We ran LDA on LiNiAl2 in Fm-3m and found that its volume per atom is 12 Å³/atom.
We ran SevenNet-0 (machine-learned potential) on Ir1 Li2 O3 in C2/m and found that its volume per atom is 13 Å³/atom.
When As2 Sb2 Zn4 Zr1 in P4/mmm (biaxially strained by +3% in the (001) plane) is calculated with PBE, the volume per atom is 24 Å³/atom.
When ordered Ga₀.₂₅Al₀.₇₅As₀.₅Sb₀.₅ in P3m1 is calculated with SevenNet-0 (machine-learned potential), the volume per atom is 27 Å³/atom.
We ran PBE on ilmenite CdSnO₃ in R3̄ (external pressure of 3 GPa) and found that its volume per atom is 13 Å³/atom.
When Cd2 Se3 Zn1 in P3m1 (biaxially strained by +1.5% in the (112̄0) plane) is calculated with PBEsol, the volume per atom is 27 Å³/atom.
We ran PBE on GeSnN2 in R-3m and found that its volume per atom is 13 Å³/atom.
When Li2NbSe2 in P-4m2 is calculated with SevenNet-0 (machine-learned potential), the volume per atom is 22 Å³/atom.
When Ag3 Sn2 Zn3 in Pm (biaxially strained by +1% in the (010) plane) is calculated with PBEsol, the volume per atom is 19 Å³/atom.
When K1 O6 Sc1 Sn2 in Amm2 is calculated with PET-OMat-S+D3(BJ) (machine-learned potential), the volume per atom is 14 Å³/atom.
We ran PBEsol on ordered Sc₀.₅Al₀.₅N in P3m1 (external pressure of 5 GPa) and found that its volume per atom is 12 Å³/atom.
When ordered Cd₀.₅Zn₀.₅S in P4̄m2 is calculated with PET-OMAD-S (machine-learned potential), the volume per atom is 22 Å³/atom.
We ran SevenNet-0 (machine-learned potential) on Se5 Ta2 in C2/m (remark: doubtful: it relaxed to a cell whose proportions differ from the given one's by over 8%) and found that its volume per atom is 36 Å³/atom.
We ran PBE+U on K3YV2O8 in P-3m1 and found that its volume per atom is 17 Å³/atom. In the lab, it shows a volume of 16.37 Å³/atom (293 K, diffraction).
We ran r²SCAN+rVV10 on Li5Cl4Br in I4/mmm (at 16 GPa) and found that its volume per atom is 13 Å³/atom.
When Ni3 Pd1 Si4 in Pm is calculated with GFN1-xTB (tight binding) (remark: doubtful: it relaxed to a cell whose proportions differ from the given one's by over 8%), the volume per atom is 14 Å³/atom.
We ran optB88-vdW on Al1 Ga1 In1 Sb3 in P3m1 and found that its volume per atom is 33 Å³/atom.
We ran PBE on ZrWTe8 in P422 and found that its volume per atom is 31 Å³/atom.
When CsCl-type MgY is calculated with PBEsol, the volume per atom is 27 Å³/atom. Measurements on it find a volume of 27.37 Å³/atom (diffraction).
We ran PET-OMAD-S (machine-learned potential) on Cu1 La1 O1 Se1 in P4/nmm and found that its volume per atom is 18 Å³/atom. As measured, it has a volume of 18.19 Å³/atom (diffraction).
We ran PBE on Al3 Cu3 Rh2 in P6̄m2 and found that its volume per atom is 15 Å³/atom.
We ran MACE-MPA-0+D3(BJ) (machine-learned potential) on YLuAl2O6 in I-42m and found that its volume per atom is 10 Å³/atom.
When ThCr2Si2-type KNi₂Se₂ (external pressure of 4.5 GPa) is calculated with PBE, the volume per atom is 19 Å³/atom. Measurements on KNi2Se2 (I4/mmm) at ambient pressure find a volume of 20.49 Å³/atom (diffraction).
We ran PBE on GaAl2BP4 in P3m1 and found that its volume per atom is 19 Å³/atom.